First-principles data

Q: What does DD-r²SCANH with spin-orbit coupling give for LaNaSe2 in I41/amd?
A: The calculated band-gap energy is 3.2 eV.

Task: estimate the HSE result for (C6H8ON5)(NO3) in P-1.
Answer: calculated band-gap energy 4.2 eV

Q: What does HSE give for Zn9Se8Cl2 in P42/nmc?
A: The calculated band-gap energy is 2.7 eV.

Q: What does r²SCAN give for Al4Ba in Cmcm?
A: The calculated band-gap energy is 0.0 eV.

Task: estimate the r²SCAN+rVV10 result for NdOI in P4/nmm (remark: 4f levels left out).
Answer: calculated band-gap energy 4.0 eV

Task: estimate the HSE result for Li6NaRbSi8O20 in C2/m.
Answer: calculated band-gap energy 6.1 eV

Q: What does r²SCAN give for Sc2Zr3HgB8Bi in P3m1?
A: The calculated band-gap energy is 0.0 eV.

Task: estimate the r²SCAN result for CoCaGe in P4/nmm.
Answer: calculated band-gap energy 0.0 eV

Task: estimate the r²SCAN result for Ta3LiN4 in P-3m1.
Answer: calculated band-gap energy 0.0 eV

In the lab, ZnCd2Se3 (alloy, P63mc) shows a band gap of 1.99 eV (295 K, photoluminescence).
Q: What does HSE give for ZnCd2Se3 in Cc?
A: The calculated band-gap energy is 1.7 eV.

Task: estimate the HSE result for TaZnMgLaO6 in P42/n.
Answer: calculated band-gap energy 5.2 eV

Q: What does HSE give for LiGd2SiB3O10 in Pc?
A: The calculated band-gap energy is 6.9 eV.